DFT results

Q: What does optB88-vdW give for orthorhombic Cl6 Mn1 Pb1 in Pmma, orthorhombic?
A: The maximum local spin moment is 3.845 μB.

Q: What does PBE+U give for rhombohedral Cr1 O3 V1 in R3c, rhombohedral?
A: The maximum local spin moment is 2.900 μB.

Q: What does LDA give for rhombohedral Bi2 Fe1 La1 O6 in R3, rhombohedral (pressurized to 10 GPa)?
A: The maximum local spin moment is 4.047 μB.

Task: estimate the LDA+U result for rhombohedral LiFePO₄ (lithium iron phosphate) in R3̄, rhombohedral ((0001) plane strained biaxially by +4.5%, remaining dimensions unchanged) (remark: not the ground state).
Answer: maximum local spin moment 3.731 μB
As measured, unstrained LiFePO4 (olivine, Pnma) has an ordered moment of 3.8 μB (for Fe, neutron diffraction).

Task: estimate the r²SCAN result for V2GeO4F2 in Pnma (+2% biaxial strain in the (100) plane).
Answer: maximum local spin moment 1.508 μB, E(ε) − E(0) -8.110 meV/atom and mean in-plane stress σ∥ (positive = tensile) 3.218 GPa

Q: What does PBE give for Pb3SnRu2O9 in P4/mmm (+1.5% biaxial strain in the (110) plane)?
A: The maximum local spin moment is 1.294 μB.

Q: What does PBE+U give for tetragonal Ga1 O7 Sr3 V1 in I4mm, tetragonal?
A: The maximum local spin moment is 0.000 μB.

Task: estimate the LAK result for tetragonal La1 O2 Te1 Ti1 in P4/mmm, tetragonal (remark: doubtful).
Answer: maximum local spin moment 0.522 μB

Task: estimate the SCAN result for cubic Ga4 Mn1 in Im3̄m, cubic.
Answer: maximum local spin moment 1.900 μB
Measurements on it find an ordered moment of 0.8 μB (for Mn, at 1.5 K, by neutron powder diffraction, on a polycrystal).

Q: What does r²SCAN give for monoclinic Cd1 Mg2 O8 V2 in P2₁/c, monoclinic?
A: The maximum local spin moment is 0.000 μB.

Task: estimate the r2SCAN+rVV10 result for tetragonal Mg2 Mn1 S3 in I4̄m2, tetragonal.
Answer: maximum local spin moment 4.041 μB

Q: What does PBE give for cubic Be15 Fe8 Zr6 in Fm3̄m, cubic?
A: The maximum local spin moment is 1.730 μB.

Task: estimate the LAK result for monoclinic Mn1 S2 Zn1 in Cm, monoclinic ((001) in-plane biaxial strain of +1.5%).
Answer: maximum local spin moment 4.287 μB

Q: What does LDA give for MnP-type FeAs in Pnma?
A: The maximum local spin moment is 0.914 μB.
As measured, it has an ordered moment of 0.5 μB (orthorhombic MnP-type, powder, for Fe, 12 K, neutron diffraction).

Task: estimate the PBE result for Rb2AgCrF6 in Fm-3m.
Answer: maximum local spin moment 2.818 μB

Q: What does PBE+U give for orthorhombic Cr1 O5 Sc1 Sr2 in Ima2, orthorhombic?
A: The maximum local spin moment is 2.870 μB.